Within r2SCAN meta-GGA, ZnAlAsS in R3m (+1% biaxial strain in the (10-10) plane) is found to have an energy relative to the unstrained cell of 1.942 meV/atom and a mean in-plane stress, positive in tension of 1.446 GPa.

ordered BeGeP1.5Sb0.5 in C2, #5 was studied in HSE06 hybrid DFT, where its mean distance from the Sb site to its 4 nearest neighbours equals 2.482 Å.

WV3S8 in P-6m2, #187 was studied in HISS, where its largest spin moment on one atom equals 1.139 μB.

YSc3Pt4Sb4 in P-43m was studied in DFT (PBEsol) (remark: doubtful), where its mean electronic relative permittivity equals 18.24 and its long-wavelength refractive index (mean over directions) equals 4.271.

Within MACE-MPA-0 (machine-learned potential), CaLa2TiO6 in C2/m is found to have a formation energy of -3.4 eV/atom.

ordered Mg0.5Cd0.5GeAs2 in I-4, #82 (under an applied pressure of 2 GPa) was studied in HSE06 hybrid DFT (remark: without LO-TO splitting), where its highest zone-center phonon frequency equals 309 cm-1.

Within DFT-LDA, RbAgZrF6 in P312, #149 (remark: doubtful: it relaxed to a cell whose proportions differ from the given one's by over 8%; without LO-TO splitting) is found to have a highest zone-center phonon frequency of 583 cm-1.

Within DFT (PBEsol), Ni5Al4Si in P4/mmm, #123 is found to have a volume of 12 Å³/atom.

Ti2Ta2Ru in I4/mmm, #139 was studied in mBEEF, where its volume equals 16 Å³/atom.

Within r2SCAN meta-GGA, LaScAl2 in P4/mmm is found to have a volume of 23 Å³/atom.

CaLaZnIn in F-43m was studied in HSE06 hybrid DFT, where its computed band gap equals 0.0 eV.

ordered Si0.125Ge0.875 in P-4m2, #115 (-3% uniaxial deformation along [110]) was studied in HSE06 hybrid DFT, where its computed band gap equals 0.6 eV.

TiTaCN in P31m, #157 (cell parameters taken from VTaCN) was studied in HSE06 hybrid DFT, where its density of states within about 0.4 eV of the Fermi level equals 0.277 states/eV per atom.

Within optB86b-vdW, Ge2BiSbSe5 in Cm, #8 (-1% uniaxial deformation along [100]) (remark: doubtful: the gap is so narrow that the bands may be crossed or inverted) is found to have a computed band gap of 0.1 eV.

Within DFT (PBEsol), Ge3Si2C in P3m1 (+2.4% biaxial strain in the (11-20) plane) is found to have a volume of 19 Å³/atom.

Within rev-vdW-DF2, Sr2V2O7 in C2/m is found to have a formation energy of -3.0 eV/atom.

Within DFT (PBEsol), Ga2Al3As4N in R3m, #160 is found to have a formation energy of -0.3 eV/atom.

AgZnAlSe3 in P1, #1 was studied in PET-MAD-S 1.6 (machine-learned potential), where its highest zone-centre vibration of the computed cell equals 378.8 cm⁻¹.

CuGe4SSe4 in R3m, #160 was studied in PET-OMat-S (machine-learned potential), where its elastic constant C44 equals 1.03 GPa and its Poisson's ratio (Hill average) equals 0.378.

Within DFT (PBEsol), RbO2Cl in Cmcm, #63 is found to have a mean electronic relative permittivity of 2.591 and a long-wavelength refractive index (mean over directions) of 1.610.

ScAgO2 in P6_3/mmc, #194 was studied in PET-OMAD-S (machine-learned potential), where its volume equals 14 Å³/atom.

Within optB88-vdW, alpha-SnS in Pnma is found to have a computed smallest direct gap of 1.275 eV. Experiment gives it a smallest direct gap of 1.39 eV (alpha-SnS, orthorhombic Pnma, single crystal, 27 K, spectroscopic ellipsometry).

ordered In0.5Al0.5S in Pnma, #62 (cell parameters taken from InAlSe2) was studied in HSE12, where its computed smallest direct gap equals 2.151 eV.

Within r2SCAN meta-GGA, barium hexafluorotitanate in R-3m, #166 (+2.4% uniaxial deformation along [11-20]) is found to have a volume of 14 Å³/atom.